First-principles data

## MgRuIn2 (110) in Cmcm, orthorhombic, 9.7 Å film
DFT (PBEsol) results
work function: 3.68 eV

## FeSi in Pm-3m, (110) surface, 13.5 Å film
rMS-RPBEl results
work function: 4.83 eV

## MgPd6Zn5 (010) in Cmmm, orthorhombic, 12.3 Å film
r²SCAN+D3(BJ) results
work function: 4.43 eV

## InBi3Te4 (100) in I4/mmm, tetragonal, 6.4 Å film
HSE03 results
work function: 3.78 eV

## LaNiRhSn2 (100) in P4/nmm, tetragonal, 6.6 Å film
r²SCAN+rVV10 results
work function: 3.94 eV

## Mg4Pt2GaSi (11-20) in P-6m2, hexagonal, 8.6 Å film
r²SCAN+SOC results
work function: 4.22 eV

## TiNbMo4Ru2 (11-20) in R-3m, rhombohedral, 6.6 Å film
DFT (PBEsol) results
work function: 4.68 eV

## HfPt3Se8, Nb substituting for Pt (site 2 of 2) in a sheet, 1 in 9
HSE06 hybrid DFT results
work function: 4.81 eV

## Ag4Zn5 (100) in I4/mmm, tetragonal, 4.1 Å film
DFT-LDA results
work function: 3.67 eV

## Sr3Au2Sn (101) in P4/mmm, tetragonal, 10.8 Å film
r2SCAN meta-GGA results
work function: 3.07 eV

## NiCu5 (11-20) in P-3m1, trigonal, 3.8 Å film
HSE12s results
remark: doubtful
work function: 4.25 eV

## VRh4Pt4 (110) in I4/mmm, tetragonal, 5.8 Å film
DFT (PBEsol) results
work function: 5.26 eV

## NbRu3Ge2 (101) in P4/mmm, tetragonal, 5.7 Å film
optB88-vdW results
work function: 4.63 eV

## CaPdBi in Pnma, (100) surface, 11.1 Å film
r2SCAN meta-GGA results
remark: doubtful: the cells may differ in a second way, such as a distortion that only some of them made, so their differences needn't come from the stated change
work function: 3.90 eV

## Ti3In2Se6 in C2/m, (010) surface, 10.6 Å film
r2SCAN meta-GGA results
work function: 4.36 eV

## FePt2 (001) in I4/mmm, tetragonal, 17.0 Å film
DFT-LDA results
work function: 5.31 eV

## Pt8Ni (001) in I4/mmm, tetragonal, 7.7 Å film
optB88-vdW results
work function: 5.56 eV

## PtAgCu5Al (11-20) in R3m, rhombohedral, 8.3 Å film
r2SCAN meta-GGA results
work function: 4.79 eV

## VWGeSi3 (110) in P4mm, tetragonal, 6.8 Å film
DFT (PBEsol) results
work function: 4.34 eV

## MgInSnBi, (110) slab, about 7 Å thick (on the ordered crystal's own axes), with Pb for the outermost In
DFT (PBEsol) results
work function: 3.95 eV

## Fe4Rh5Zn (110) in P4/mmm, tetragonal, 8.4 Å film
r²SCAN+rVV10 results
work function: 4.87 eV

## D024 TiPt3 in P63/mmc, (0001) surface, 4.5 Å film
r2SCAN meta-GGA results
work function: 5.44 eV
expt.: TiPt3 (Pm-3m): work function = 5.02 eV (single crystal, (111) face, ultraviolet photoelectron spectroscopy)

## VSn2 (101) in I4/mcm, tetragonal, 6.2 Å film
DFT (PBEsol) results
work function: 4.24 eV

## YbAuSb (10-10) in P63mc, hexagonal, 12.1 Å film
SCAN+rVV10 results
work function: 4.29 eV

## CaMg6Zn6 (10-11) in P6/mmm, hexagonal, 4.2 Å film
r²SCAN+D3(BJ)-ATM results
work function: 3.67 eV

## IrNi3B2, (100) slab, about 11 Å thick ({111} on the underlying cubic axes), with Pd for the outermost Ir
EV93 results
work function: 3.99 eV

## TaMo2C (11-20) in P63/mmc, hexagonal, 7.5 Å film
HSE06 hybrid DFT results
work function: 3.82 eV

## LaNiCu2 (001) in P-1, triclinic, 12.0 Å film
DFT (PBEsol) results
work function: 4.23 eV

## Hf2Mo3Si4 (010) in P21/c, monoclinic, 10.0 Å film
rev-vdW-DF2 results
work function: 4.12 eV

## Fe2CoPdNi2, (100) slab, about 11 Å thick (on the ordered crystal's own axes), with Au for the outermost Ni
BLYP results
work function: 4.06 eV

## LaAu3Al3 (010) in Pmmn, orthorhombic, 10.6 Å film
DFT (PBEsol) results
work function: 4.21 eV

## D022 WNi3 (100), 5.3 Å film
r2SCAN meta-GGA results
work function: 4.85 eV